Simulation summary

Task: estimate the PBEsol result for Heusler AlPd2Zr (+3% biaxial strain in the (001) plane).
Answer: lowest zone-center optical phonon frequency (negative if imaginary) 60.32 cm⁻¹

Task: estimate the r²SCAN+rVV10 result for TiAg3F7 (space group No. 160) (-1% uniaxial strain along [11-20]).
Answer: strain energy per atom 0.227 meV/atom and uniaxial stress (tension positive) -0.582 GPa

Task: estimate the HISS result for Ca3SrSiGeO8 (space group No. 5).
Answer: polycrystalline shear modulus in the Voigt-Reuss-Hill approximation 45.14 GPa, E_Hill 118.0 GPa, largest normal-mode wavenumber at the simulation cell's Brillouin-zone center 932.9 cm⁻¹, ΔE_mix vs. F222 Sr4SiGeO8 and F222 Ca4SiGeO8 4.262 meV/atom, VRH Poisson's ratio 0.308 and v_L (polycrystal) 6.605 km/s

Task: estimate the PBEsol result for Li3CeBi2 (space group P-3m1).
Answer: total magnetic moment per atom 0.16 μ_B/atom

Task: estimate the r2SCAN result for Ta6C5 (space group C2/m) (remark: without LO-TO splitting).
Answer: highest Γ-point phonon frequency 719 cm⁻¹

Task: estimate the PBEsol result for GaMn2C MAX phase (space group No. 194).
Answer: polycrystalline transverse sound velocity 3.683 km/s and θ_D^el 554.9 K

Q: What does PBEsol give for Bi2O2Se (space group No. 139) (-1.5% biaxial strain in the (110) plane)?
A: The strain perpendicular to the (110) plane is 0.886 %.

Q: What does rVV10 give for CaMgK2I6 (space group Pm)?
A: The formation energy is -1.69 eV atom⁻¹.

Task: estimate the PET-MAD-S 1.6 (machine-learned potential) result for Sn2MoZrS8 (space group No. 12).
Answer: B_0 39 GPa

Q: What does r2SCAN give for Ni2LaMgAs2 (space group No. 164)?
A: The (ρλ)_c is 15.28 10⁻¹⁶ Ω m².

Q: What does r2SCAN give for SnZnO3 (space group No. 12)?
A: The lowest zone-center optical phonon frequency (negative if imaginary) is 76.94 cm⁻¹, the average lattice thermal conductivity at room temperature is 13.37 W m⁻¹ K⁻¹ and the lattice thermal conductivity (κ_xx + κ_yy + κ_zz)/3 at room temperature with one isotope per element is 13.69 W m⁻¹ K⁻¹.

Task: estimate the PBEsol result for TlMgF3 (space group No. 221) (at 8 GPa).
Answer: static dielectric constant ε_0 13.2

Q: What does LDA give for Ni3CoLu2 (space group No. 166) (remark: doubtful: it includes the strain energy of another functional's geometry)?
A: The formation energy is -0.43 eV atom⁻¹.

Q: What does vdW-DF3-opt1 give for AuSr2As (space group No. 166)?
A: The V/N is 30.9 Å³ per atom.

Q: What does WC give for Mo4ZrHf (space group No. 216)?
A: The density of states N(E) averaged over approximately E_F ± 0.2 eV is 0.545 states/eV per atom.

Q: What does GFN1-xTB (tight binding) give for hexagonal BN (+1.5% shear strain between [1-100] and [0001])?
A: The strain energy per atom is 0.002 meV/atom and the shearing stress is 0.005 GPa.

Task: estimate the PET-OMat-S (machine-learned potential) result for In2HgSeTe3 (space group No. 1).
Answer: lowest zone-center optical phonon frequency (negative if imaginary) 36.47 cm⁻¹

Task: estimate the r2SCAN result for In2ZnCu3Hf3Mg3 (space group No. 44).
Answer: theoretical energy gap 0.00 eV

Q: What does HSE06 give for TlCs2Cl3 (space group No. 71) (+1.5% biaxial strain in the (001) plane) (remark: without LO-TO splitting)?
A: The highest Γ-point phonon frequency is 121 cm⁻¹.

Task: estimate the PBEsol result for Ti6N (space group P-31m) (+1% biaxial strain in the (0001) plane).
Answer: V/N 15.1 Å³ per atom

Task: estimate the PBEsol result for HfGeO4 (space group I-4m2).
Answer: static dielectric constant ε_0 12.5

Q: What does MACE-MPA-0 (machine-learned potential) give for Sn2AuNi5 (space group No. 38)?
A: The formation energy is -0.10 eV atom⁻¹.

Q: What does r2SCAN give for Mg2Ca4Sb3As (space group No. 8)?
A: The static dielectric constant ε_0 is 15.5.

Q: What does LDA give for NiAs-type AlAs (space group No. 194) (-2.4% biaxial strain in the (0001) plane) (remark: without LO-TO splitting)?
A: The highest Γ-point phonon frequency is 334 cm⁻¹.
Measurements on unstrained AlAs (zinc blende, F-43m) find a highest zone-centre phonon of 363 cm⁻¹ (Raman).

Task: estimate the PBEsol result for Na2Li2PtO4 (space group C2/m).
Answer: formation energy -1.41 eV atom⁻¹

Q: What does r²SCAN+D3(BJ) give for AgCa4As (space group No. 10)?
A: The density of states N(E) averaged over approximately E_F ± 0.2 eV is 0.510 states/eV per atom, the polycrystalline shear modulus in the Voigt-Reuss-Hill approximation is 9.82 GPa, the E_Hill is 25.91 GPa and the VRH Poisson's ratio is 0.320.

Q: What does HSE03+SOC give for Ba2IrCu (space group R3m) (at 0.5 GPa)?
A: The theoretical energy gap is 0.00 eV.

Q: What does PET-OMat-S (machine-learned potential) give for In3GaP3Sb (space group R3m) (-3% uniaxial strain along [1-100]) (remark: without LO-TO splitting)?
A: The highest Γ-point phonon frequency is 335 cm⁻¹.

Task: estimate the HSE06 result for Ga2SbAs (space group I-42d).
Answer: V/N 25.8 Å³ per atom

Task: estimate the MACE-MPA-0 (machine-learned potential) result for ZnAgPO4 (space group No. 82).
Answer: V/N 14.5 Å³ per atom
In experiments on ZnAgPO4 (P21/c), the volume is 14.08 Å³/atom (296 K, diffraction).

Task: estimate the PBEsol result for Ir4SbAs3Se4 (space group No. 146).
Answer: conduction-band effective mass 0.65 m_0

Task: estimate the SevenNet-0 (machine-learned potential) result for Zn2KBSe3Cl2 (space group No. 155) (remark: doubtful: it relaxed to a cell whose proportions differ from the given one's by over 8%).
Answer: V/N 31.2 Å³ per atom